First-principles data

crystal	space group	case	expt.	theory	remark	volume [Å³/atom]
NdReGe	P4/nmm	-	-	r2SCAN meta-GGA	-	21.0
orthorhombic HfMn2Co2Zn	Imm2	m/n superlattice, m = 1, n = 1	-	SevenNet-l3i5 (machine-learned potential)	not the ground state	13.0
tetragonal ZrCuSiP	P4/nmm	-	-	GGA-PBEsol	-	14.8
hexagonal AuIn2	P63/mmc	-	AuIn2 (Fm-3m): volume 22.91 Å³/atom (diffraction)	HSE06 hybrid DFT	-	23.1
monoclinic TiCoNiAl2	Pm	m/n superlattice, m = 1, n = 1	-	GGA-PBEsol	-	13.1
Ta2Co	I4/mcm	-	volume 15.49 Å³/atom (diffraction)	SCAN+rVV10	-	14.9
tetragonal BaPbTi2S6	P4/mmm	m/n superlattice, m = 2, n = 2	-	PET-MAD-S 1.6 (machine-learned potential)	-	22.0
rhombohedral HfTiC	R-3m	m/n superlattice, m = 2, n = 2	-	PET-OMAD-S (machine-learned potential)	-	14.6
CrB-type VB	-	-	volume 9.43 Å³/atom (diffraction)	PET-OMAD-S (machine-learned potential)	-	8.9
hexagonal PdRu	P-6m2	m/n superlattice, m = 1, n = 1	-	N12	-	14.0
tetragonal CaCoAuGe2	I-4m2	-	-	r2SCAN meta-GGA	-	18.5
tetragonal LiHg2InS4	I-4	-	-	r2SCAN meta-GGA	-	24.3